In experiments on MgO (Fm-3m), the shear modulus is 128 GPa, the Young's modulus is 310 GPa (ceramic, 298 K), the C11 is 297.1 GPa (single crystal, 298 K, adiabatic), the C12 is 95.36 GPa, the C44 is 148 GPa (single crystal, 298 K, adiabatic) and the Poisson's ratio is 0.18 (rock salt, 293 K). According to SevenNet-l3i5 (machine-learned potential), MgO (magnesium oxide) has a shear modulus (Hill average) of 99.48 GPa, a Young's modulus (Hill average) of 239.4 GPa, an elastic constant C11 of 240.3 GPa, an elastic constant C12 of 81.47 GPa, an elastic constant C44 of 115.6 GPa and a Poisson's ratio (Hill average) of 0.203. At the TM level, Cu2CdSnSe4 in Pmm2 shows a density of states within about 0.2 eV of the Fermi level of 0.076 states/eV per atom. At the MACE-MPA-0 (machine-learned potential) level, Ni5Cu4Sn2Sb (nickel copper tin antimonide) in P3m1 shows a formation energy of 0.0 eV/atom. According to LMBJ, HgMgSeTe in Pmn21 has an electron effective mass of 0.17 m_e. At the vdW-DF2 level, AsAt3 in R-3 shows an electron effective mass of 0.41 m_e. According to LDA, CaAuO2 in Cmmm (on the lattice of SrAuO2) has a density of states within about 0.2 eV of the Fermi level of 0.061 states/eV per atom. At the r²SCAN level, Ca2OF2 in P-3m1 shows a static dielectric constant of 10. In experiments on CdSnP2 (chalcopyrite, I-42d), the Debye temperature is 264 K. At the SevenNet-0 (machine-learned potential) level, CdSnP2 (cadmium tin phosphide) in Amm2 shows a transverse speed of sound in a polycrystal of 1.671 km/s and an elastic Debye temperature of 188.4 K. According to PBEsol, the Ti-Co-Ni compound TiCo4Ni3 in I4/mmm (at a pressure of 9 GPa) has a magnetic moment of 0.7 μB/atom. At the rMS-RPBEl level, V2RhS4Se2 in P3m1 shows a density of states within about 0.2 eV of the Fermi level of 0.395 states/eV per atom, a spin polarisation near the Fermi level of -41.60 % and a largest spin moment on one atom of 0.965 μB. According to SCAN, AgCu3Al3 in R3m has a density of states within about 0.2 eV of the Fermi level of 0.283 states/eV per atom. In experiments on unstrained SnSe (orthorhombic, Pnma), the hole mass is 0.15 m_e (density-of-states). At the r²SCAN level, SnSe in I4/m (-0.8% biaxial strain in the (001) plane) shows a hole mass (harmonic mean over directions) of 0.919 m_e.